DFT results

- CoLuC2 (Amm2, No. 38): revPBE+D3 magnetic moment 0.00 μB/atom
- Ta2K3AsSe11 (Cc, No. 9): optB86b-vdW volume per atom 27.5 Å3/atom; vs lab value: volume 27.78 Å³/atom (diffraction)
- ZnSeO3 (Pbca): vdW-DF3-opt2 lattice constant a 6.224 Å, cell length b 12.060 Å, lattice parameter c 7.134 Å; vs lab value: a = 6.225, b = 11.976, c = 7.188 Å (diffraction, on the paper's own axes)
- europium titanium oxide (Pm-3m, No. 221): RPBE bulk modulus K 162 GPa; vs lab value: bulk modulus 180.9 GPa (cubic perovskite, powder, 300 K, high-pressure x-ray diffraction)
- Os4CeP12 (Im-3, No. 204): vdW-DF-cx c33 358 GPa, c44 119 GPa, c66 119 GPa
- B20 manganese silicide: r2SCAN+rVV10 spin magnetic moment μS on the manganese atom 2.18 μB; vs lab value: ordered moment 0.4 μB (cubic B20, for Mn, 0 K)
- AgHf (P4/nmm, No. 129): PBE0 volume per atom 19.6 Å3/atom
- B2 cobalt monoaluminide (Pm-3m, No. 221): MS2 c33 308 GPa, c44 157 GPa, c66 157 GPa
- LiNiPO4 (Pnma): AM05 spin magnetic moment μS on the nickel atom 1.50 μB; vs lab value: ordered moment 2.2 μB (olivine, for Ni)
- SnF4 (I4/mmm): r2SCAN0 volume per atom 12.8 Å3/atom; vs lab value: volume 13.01 Å³/atom (diffraction)
- CoSc2 (I4/mcm, No. 140): PBE0 volume per atom 19.6 Å3/atom; vs lab value: volume 19.04 Å³/atom (diffraction)
- GaHfNi2 (Fm-3m, No. 225): vdW-DF-cx volume per atom 13.6 Å3/atom; vs lab value: volume 13.81 Å³/atom (diffraction)
- spinel zinc gallium oxide, at the r2SCAN geometry: DD-RSH-CAM with spin-orbit coupling theoretical lowest direct bandgap 6.02 eV
- Sn2K2S5 (C2/c, No. 15): B3LYP theoretical band-gap energy 2.50 eV; vs lab value: band gap 2.36 eV (monoclinic)
- Cd2Re2O7 (Fd-3m): B3LYP ΔEf -1.49 eV/atom
- Fe2P-type dinickel phosphide: optB86b-vdW lattice constant a 5.851 Å, lattice parameter c 3.350 Å; vs lab value: a = 5.893, c = 3.402 Å (powder X-ray diffraction)
- zero-dimensional perovskite tetracesium lead hexabromide (R-3c, No. 167): LDA highest vibrational frequency at Γ including longitudinal-transverse optical splitting 135 cm^-1
- strontium yttrium niobate (P2_1/c, No. 14): PBE+D3 lattice constant a 5.798 Å, cell length b 5.888 Å, lattice parameter c 10.058 Å, ∠(a, c) 124.99 deg
- rock-salt europium monosulfide: r2SCANh magnetic moment 3.50 μB/atom; vs lab value: saturation moment per atom 3.44 μB (rock-salt)
- K2O2 (Cmce): vdW-DF2 theoretical band-gap energy 2.21 eV
- β-triniobium octabromide: r2SCAN+rVV10 (remark: with HSE06's ε∞) highest vibrational frequency at Γ including longitudinal-transverse optical splitting 308 cm^-1
- spinel MnCr2S4 (Fd-3m): vdW-DF2 spin magnetic moment μS on the manganese atom 3.96 μB, spin magnetic moment μS on the chromium atom 2.61 μB; vs lab value: ordered moment 4.7 μB (powder, for Mn, 4.2 K, neutron diffraction), ordered moment 3 μB (for Cr, at 4.2 K, by neutron diffraction)
- CuCd(SeO3)2 (P21/c): r2SCAN cohesive energy (Ec) 3.65 eV/atom
- cubic tricobalt tetraoxide: LAK volume per atom 9.7 Å3/atom; vs lab value: volume 9.43 Å³/atom (296 K, diffraction)